Simulation summary

r2SCAN meta-GGA run on CaPtSb in Pnma finished: bulk elastic modulus = 91 GPa
r2SCAN meta-GGA run on LiLuCd2 in Fm-3m finished: bulk elastic modulus = 51 GPa
r2SCAN+U run on CdCs4F12Ni3 in R-3m finished: bulk elastic modulus = 54 GPa
r2SCAN meta-GGA run on ThIrPtB in P3212 finished: bulk elastic modulus = 177 GPa
DFT (PBE) run on FeB-type HfSi in Pnma finished: bulk elastic modulus = 150 GPa
r2SCAN meta-GGA run on In8RhZr2 in P4/mmm finished: bulk elastic modulus = 89 GPa
r2SCAN meta-GGA run on Gd2InPt2 in P4/mbm finished: bulk elastic modulus = 104 GPa
r2SCAN meta-GGA run on K2Ti(BO3)2 in R-3m finished: bulk elastic modulus = 90 GPa
r2SCAN meta-GGA run on V5C3H2 in C2/m finished: bulk elastic modulus = 248 GPa
r2SCAN meta-GGA run on CuLaPb in P6_3mc finished: bulk elastic modulus = 65 GPa
r2SCAN+U run on CrF6Zr in P-1 finished: bulk elastic modulus = 8 GPa
DFT (PBE) run on Cr2La3N6 in I4/mmm, nonmagnetic calculation finished: bulk elastic modulus = 159 GPa
r2SCAN meta-GGA run on Li5Mg3MoO8F in P1 finished: bulk elastic modulus = 104 GPa
r2SCAN+rVV10 run on C6Cs2N6OsZn in Fm-3m finished: bulk elastic modulus = 67 GPa
r2SCAN meta-GGA run on CaCoSi in P4/nmm finished: bulk elastic modulus = 65 GPa
r2SCAN meta-GGA run on Ba2HfO6Ti in P4mm finished: bulk elastic modulus = 154 GPa
r2SCAN+rVV10 run on Cu3TeS3I in R3m finished: bulk elastic modulus = 58 GPa
DFT (PBE) run on Ti3Al in P63/mmc finished: bulk elastic modulus = 115 GPa [experimental value: bulk modulus 113 GPa]
r2SCAN+rVV10 run on Au3Cs3Sb2 in R-3m finished: bulk elastic modulus = 21 GPa
r2SCAN meta-GGA run on Cs2EuF6 in I4/mmm finished: bulk elastic modulus = 14 GPa
r2SCAN+rVV10 run on BaNiO2 in Cmcm finished: bulk elastic modulus = 89 GPa
r2SCAN meta-GGA run on Lu2Ni2Pb in P4/mbm, nonmagnetic calculation finished: bulk elastic modulus = 94 GPa
r2SCAN meta-GGA run on As2EuRh2 in I4/mmm finished: bulk elastic modulus = 85 GPa
r2SCAN meta-GGA run on AgSb2Y in P4/nmm finished: bulk elastic modulus = 70 GPa
r2SCAN meta-GGA run on B6HfLuTa in P-6m2 finished: bulk elastic modulus = 252 GPa
r2SCAN meta-GGA run on Bi3Rh4Sb in Pm finished: bulk elastic modulus = 125 GPa
r2SCAN meta-GGA run on Al3La in Pm-3m finished: bulk elastic modulus = 66 GPa [experimental value: Al3La (P63/mmc): bulk modulus 63 GPa (high-pressure equation of state)]
r2SCAN meta-GGA run on BGd2Rh6 in P4/mmm finished: bulk elastic modulus = 181 GPa
r2SCAN meta-GGA run on AuCuSn2 in P-3m1 finished: bulk elastic modulus = 89 GPa
r2SCAN+rVV10 run on α-NaS2Sb finished: bulk elastic modulus = 30 GPa
r2SCAN meta-GGA run on N2W in P-6m2 finished: bulk elastic modulus = 376 GPa
DFT (PBE) run on LaCoGe in P4/nmm finished: bulk elastic modulus = 60 GPa